{"compound": "Si2GeO6", "space_group": "C2", "method": "PBE", "calculated band gap Eg [eV]": 4.56}
{"compound": "HfZr2TiO8", "space_group": "Pmm2", "method": "r²SCAN", "remark": "doubtful: it includes the strain energy of another functional's geometry", "E_form [eV atom⁻¹]": -3.56}
{"compound": "barium zirconium titanium oxide (Ba2ZrTiO6)", "space_group": "Amm2", "system": "+1% [100] uniaxial strain", "method": "LDA", "calculated Eg (direct) [eV]": 2.997}
{"compound": "Ga7Sb2As5", "space_group": "R3m", "method": "SevenNet-l3i5 (machine-learned potential)", "lowest zone-center optical phonon frequency (negative if imaginary) [1/cm]": 27.53}
{"compound": "SnGeSSe", "space_group": "Pmc21", "system": "-1% (001) biaxial strain", "method": "rev-vdW-DF2", "average electron effective mass [m_e]": 0.30}
{"compound": "ε-iron monosilicide", "space_group": "P213", "method": "PBEsol", "mean atomic volume [Å³/atom]": 10.7}
{"compound": "R8 elemental silicon", "experimental value": "Si (Fd-3m): volume 20.02 Å³/atom (298 K, diffraction)", "method": "r²SCAN", "mean atomic volume [Å³/atom]": 18.2}
{"compound": "TiSiN", "space_group": "I-4m2", "method": "PET-MAD-S 1.6 (machine-learned potential)", "mean atomic volume [Å³/atom]": 11.2}
{"compound": "GaB2N3", "space_group": "Imm2", "system": "(001) in-plane biaxial strain of +1.6%, no out-of-plane cell relaxation", "method": "HSE06@PBE", "calculated Eg (direct) [eV]": 4.500}
{"compound": "MnBiS2Cl", "space_group": "C2/m", "system": "(001) in-plane biaxial strain of +3%, no out-of-plane cell relaxation", "method": "SCAN", "magnetic moment [μ_B/atom]": 1.00}
{"compound": "dihafnium nitride (Hf2N)", "space_group": "P42/mnm", "system": "(001) in-plane biaxial strain of +2%, no out-of-plane cell relaxation", "method": "PBEsol", "near-Fermi-level density of states (DOS, window half-width ≈ 0.2 eV) [states/eV per atom]": 0.422, "strain energy [meV atom⁻¹]": 17.67, "average in-plane stress (tensile positive) [GPa]": 9.033}
{"compound": "lanthanum bismuth iron oxide (LaBi2FeO6)", "space_group": "R3", "system": "at a pressure of 15 GPa", "method": "PBEsol", "magnetic moment [μ_B/atom]": 0.50}
{"compound": "Pt2Ni2SiGe3", "space_group": "Pm", "system": "+3.6% strain along [010], no Poisson relaxation", "method": "RPBE", "near-Fermi-level density of states (DOS, window half-width ≈ 0.2 eV) [states/eV per atom]": 0.351}
{"compound": "zinc metal (Zn)", "space_group": "P6/mmm", "experimental value": "Zn (hcp, P63/mmc): highest zone-centre phonon 152 cm⁻¹ (80 K, Γ3+ mode)", "method": "PET-OMAD-S (machine-learned potential)", "remark": "without LO-TO splitting", "highest optical phonon frequency at Γ [1/cm]": 185}
{"compound": "yttrium scandium indium nitride (YSc2InN4)", "space_group": "I-4m2", "method": "r²SCAN", "remark": "doubtful", "average ε∞": 8.916, "isotropically averaged refractive index n(λ → ∞)": 2.986}
{"compound": "chromium manganese arsenide (CrMnAs2)", "space_group": "Pnnm", "method": "PBEsol", "cell parameter a [Å]": 5.394, "b lattice parameter [Å]": 6.233, "c-axis lattice parameter [Å]": 3.576, "calculated density [g/cm3]": 7.093, "⟨dNN⟩ [Å]": 2.467}